First-principles data

Mg3Zn2CdS3Se3 [P31m], +1.2% uniaxial strain along [0001] by HSE06@PBE → calculated lowest direct bandgap 2.772 eV
MoSSe [P6̄m2], +1.8% shear strain between [1-100] and [11-20] by PBE+D3(BJ) → calculated Eg 0.68 eV [expt.: MoSSe (Janus 1H monolayer, P3m1): optical gap 1.75 eV (monolayer, 77 K, photoluminescence)]
InBN₂ [P3̄m1] by rVV10 → formation enthalpy 0.31 eV atom⁻¹
TiVO₄ [Cmmm], -2.4% biaxial strain in the (100) plane by DFT-PBEsol → cell volume per atom 9.6 Å³ per atom
HfZrSi2 [P4/mmm] by PET-MAD-S 1.6 (machine-learned potential) → elastic tensor component C44 13.45 GPa, Poisson's ratio νH in the Hill approximation 0.342, isotropic aggregate VP 5.084 km s⁻¹, polycrystalline transverse sound velocity 2.494 km s⁻¹, Debye temperature derived from elastic moduli 311.8 K
zinc monoxide, +5.4% shear strain between [1-100] and [0001] by Tersoff (force field) → strain-induced change in total energy 4.181 meV/atom, shearing stress 1.843 GPa
Li2Au [I4/mcm] by DFT (LDA) → cell volume per atom 16.7 Å³ per atom
Al2SeS, sheet, +1.5% biaxial strain in its plane by r2SCAN+D4 → electron affinity 3.90 eV
HfTi₆N₇ [I4/mmm], +2% biaxial strain in the (001) plane by DFT (LDA) → cell volume per atom 9.8 Å³ per atom
Cs₃ZnCl₅ [I4/mcm] by DFT-PBE → conduction-band effective mass 0.44 m0
Sn2SeO3 [R-3m] by WC → Debye temperature derived from elastic moduli 343.6 K
Pt₅Ni₃ [Cmm2] by MEAM (force field) → VRH shear modulus G 68.18 GPa, isotropic Young's modulus in the Voigt–Reuss–Hill (VRH) scheme 187.3 GPa, Poisson's ratio νH in the Hill approximation 0.373, isotropic aggregate VP 4.386 km s⁻¹, polycrystalline transverse sound velocity 1.971 km s⁻¹, Debye temperature derived from elastic moduli 277.2 K
Gd2O3 [P-4m2] by SevenNet-l3i5 (machine-learned potential) → elastic tensor component C44 22.60 GPa, Poisson's ratio νH in the Hill approximation 0.332, isotropic aggregate VP 4.798 km s⁻¹, polycrystalline transverse sound velocity 2.404 km s⁻¹, Debye temperature derived from elastic moduli 314.5 K [expt.: Gd2O3 (C2/m): Debye temperature 362 K (polycrystal, from elastic constants, sonic resonance); Gd2O3 (cubic, Ia-3): Poisson's ratio 0.276 (293 K)]
ordered ZrGe₀.₅Si₀.₅O₄ [I4̄] by DFT-PBEsol → lowest optical-branch frequency at the BZ center (negative for an imaginary mode) 159.3 cm-1, ε∞ (isotropic average) 4.758, n∞ (orientational average) 2.181, birefringence (ne − no) -0.037
HfZrVSe₆ [P3m1] by PBE+D3(BJ) → magnetic moment per atom 0.12 Bohr magnetons per atom
ordered In₀.₅Ga₀.₅Se, free-standing 2D crystal by HSE06@PBE → calculated Eg 2.07 eV
chromium(III) nitride [I4/mmm] by r2SCAN+rVV10 → largest atomic spin magnetic moment 2.534 μB [expt.: CrN (phase not stated): ordered moment 2.4 μB (for Cr, 77 K)]
ordered Mg₀.₇₅Cd₀.₂₅S [P4̄3m], -1.5% biaxial strain in the (111) plane by DFT (LDA) → calculated lowest direct bandgap 2.490 eV
CuAlI₄, free-standing 2D crystal, +1% biaxial strain in its plane by HSE03 → calculated Eg 1.43 eV
ordered Sr₀.₅Ca₀.₅ZrO₃ [I4̄2m], +2% uniaxial strain along [001] by LAK → calculated Eg 4.44 eV
ordered KTa₀.₅Nb₀.₅O₃ [Amm2] by GW (G0W0@PBE) → calculated lowest direct bandgap 3.057 eV
Tl₃AsS₃ [R3m], at 1 GPa by DFT-PBEsol → calculated lowest direct bandgap 0.544 eV
LiSbTe₂ [R3m] by PET-OMat-S (machine-learned potential) → formation enthalpy -0.35 eV atom⁻¹
ScMoGa₂ [Pmm2], -1% biaxial strain in the (001) plane by DFT-PBE → density of states N(E) averaged over approximately EF ± 0.2 eV 0.747 states/eV per atom, avg. Fermi velocity vF 2.994 10⁵ m/s, strain-induced change in total energy 2.571 meV/atom, mean in-plane stress (negative in compression) -2.047 GPa
Co₄C₂AsCl [P6̄m2], at 4 GPa by DFT-r2SCAN → a-axis lattice constant 2.992 angstrom, lattice parameter c 10.90 angstrom, mass density 7.276 g/cm^3, avg. NN distance rNN 2.079 angstrom, shortest C nearest-neighbour distance 1.902 angstrom, largest C–ligand distance in the first coordination shell 2.004 angstrom
4H-zinc monosulfide by GW (G0W0@PBE) → calculated lowest direct bandgap 3.124 eV [expt.: band gap 3.85 eV (4H)]
tungsten diarsenide [I4/mmm] by SCAN → density of states N(E) averaged over approximately EF ± 0.2 eV 0.558 states/eV per atom, avg. Fermi velocity vF 5.827 10⁵ m/s
Pd₃In₄ [I4/mmm] by DFT-PBEsol → formation enthalpy -0.43 eV atom⁻¹
aluminium arsenide by GW (G0W0@LDA) → calculated lowest direct bandgap 2.307 eV [expt.: smallest direct gap 3.14 eV (zincblende, 300 K, transmission)]
tungsten(VI) sulfide [Imma], +1% biaxial strain in the (010) plane by DFT-PBEsol → a-axis lattice constant 6.778 angstrom, b 8.106 angstrom, lattice parameter c 5.556 angstrom, mass density 6.092 g/cm^3, avg. NN distance rNN 2.293 angstrom, shortest W nearest-neighbour distance 2.331 angstrom
Fe₃GaN [Pm3̄m] by DFT-PBE (remark: doubtful: a missing or small moment may come from starting with too little spin, or none) → density of states N(E) averaged over approximately EF ± 0.2 eV 1.079 states/eV per atom
TaWC₂ [Pmm2], +2% biaxial strain in the (001) plane by PET-OMAD-S (machine-learned potential) → strain-induced change in total energy 16.93 meV/atom, mean in-plane stress (negative in compression) 12.16 GPa